Calculated properties

Within MACE-MPA-0 (machine-learned potential), Co3Ge2 (space group R-3m) is found to have a formation energy of -0.17 eV atom⁻¹.
MgAlIn2 (space group I-4m2) (+3% biaxial strain in the (001) plane) was studied in r2SCAN (remark: doubtful), where its energy difference ΔE with respect to the unstrained lattice equals 7.627 meV per atom.
Within LDA, MnSn2 (space group I4/mcm, no. 140) is found to have an average volume per atom of 18.3 Å3/atom. As measured, it has a volume of 20.13 Å³/atom (diffraction).
Within r2SCAN, TiMoInC (space group P63mc, no. 186) is found to have a phonon-limited in-plane resistivity ρab at 300 K of 25.36 μΩ cm, a ρc (phonon-limited, 300 K) of 42.58 μΩ cm, an EPC constant λ of 0.338 and a mean free path of electrons at 300 K of 6.086 nm.
TiPdGeSi (space group Pmn21) was studied in PET-MAD-S 1.6 (machine-learned potential), where its lowest optical phonon frequency at Γ (imaginary shown as negative) equals 102.9 cm^-1.
Within LDA, SnCdSe2 (space group Pmmn, no. 59) is found to have an electronic DOS in a window of about ±0.2 eV centered on the Fermi energy of 0.021 states/eV per atom.
Li2ZnGeTe4 (space group I-42m, no. 121) was studied in PBEsol (remark: without LO-TO splitting), where its highest Γ-point phonon frequency equals 351 cm^-1.
Mg2Be3S4Se (space group Imm2) was studied in PET-MAD-S 1.6 (machine-learned potential), where its bulk modulus K equals 74 GPa.